First-principles data

Calculations on SiSn (F-43m) with revPBE yield a computed Eg^dir of 0.219 eV.
With DFT-LDA, we obtain for Hf3SnO8 (Cmmm) a computed Eg^dir of 1.982 eV.
Calculations on tetragonal perovskite BaTiO3 with HSEsol yield a computed Eg^dir of 3.583 eV. In the lab, BaTiO3 (P4mm) shows a smallest direct gap of 3.05 eV (tetragonal, single crystal, 298 K, from k^2 extrapolation, optical absorption edge).
Calculations on ScGe2SbTe5 (P3m1) ((0001) in-plane biaxial strain of +1%) with PBE0 yield a computed Eg^dir of 1.245 eV.
Calculations on cubic Rb3Bi with DFT (PBE) (remark: doubtful: the gap is so narrow that the bands may be crossed or inverted) yield a computed Eg^dir of 0.211 eV.
With HSE06@PBE, we obtain for AlBN2 (P3m1) (-3% biaxial strain parallel to (0001), zero out-of-plane strain) a computed Eg^dir of 6.048 eV.
With HSE06 hybrid DFT, we obtain for Na2Cu4S3 (C2/m) (-2.4% biaxial strain in the (010) plane) a computed Eg^dir of 1.021 eV.
Calculations on Se3Cl2 (P21/c) (+1.2% uniaxial strain along [100]) with DFT-LDA yield a computed Eg^dir of 1.578 eV.
Calculations on ScAlN2 (P4/mmm) (at 9 GPa) with GW (G0W0 from PBE) yield a computed Eg^dir of 1.658 eV.
With HSE06 hybrid DFT, we obtain for 2H-WSSe (P63mc) (+3.6% [0001]/[11-20] shear strain) a computed Eg^dir of 2.230 eV. Measurements on WSSe (alloy, P63/mmc) find an optical gap of 1.77 eV (1 layer, micro-photoluminescence peak).
Calculations on HfSnS2Se2 (P3m1) (ε_[11-20] = -1.5%, uniaxial) with DFT-LDA yield a computed Eg^dir of 1.209 eV.
With HSE06@PBE, we obtain for ZnSiO3 (R32) (uniaxial [0001] strain of -3%, laterally clamped) a computed Eg^dir of 6.028 eV.
With LDA (VWN), we obtain for half-Heusler NbRuSb a computed Eg^dir of 1.379 eV.
Calculations on BN (P63/mmc) (+2% biaxial strain parallel to (0001), zero out-of-plane strain) with GW (G0W0 from PBE) yield a computed Eg^dir of 5.054 eV. Experimentally, BN (hexagonal (h-BN), P63/mmc) has a smallest direct gap of 6.45 eV (film, doped, 300 K, photocurrent excitation spectroscopy).
Calculations on SrTiO3 (Amm2) ((010) in-plane biaxial strain of -2%) with WC yield a computed Eg^dir of 2.434 eV. Experimentally, unstrained SrTiO3 (perovskite, Pm-3m) has a smallest direct gap of 3.75 eV (ellipsometry).
Calculations on Al2Ga2P3As (Pm) (-0.8% uniaxial strain along [100]) with r2SCAN+D4 yield a computed Eg^dir of 1.718 eV.